Computed values

Calculations on MnCo6Pt (P4/mmm) with PBE yield an electronic density of states near the Fermi level (within about 0.2 eV) of 1.563 states/eV per atom, a degree of spin polarisation around EF of -21.64 % and a maximum atom-resolved spin moment of 1.609 μB.

Calculations on CoAuSe4 (#14) with LDA yield an electronic density of states near the Fermi level (within about 0.4 eV) of 0.547 states/eV per atom.

Calculations on δ2-molybdenum mononitride (uniaxial strain ε = +1% along [1-100]) with LDA yield a V/N of 9.7 Å³/atom. Measurements on unstrained MoN (P63mc) find a volume of 10.01 Å³/atom (diffraction).

With PBEsol+D3(BJ), we obtain for Ga5AlN6 (#146) an orientationally averaged effective hole mass (harmonic average) of 0.466 m_e.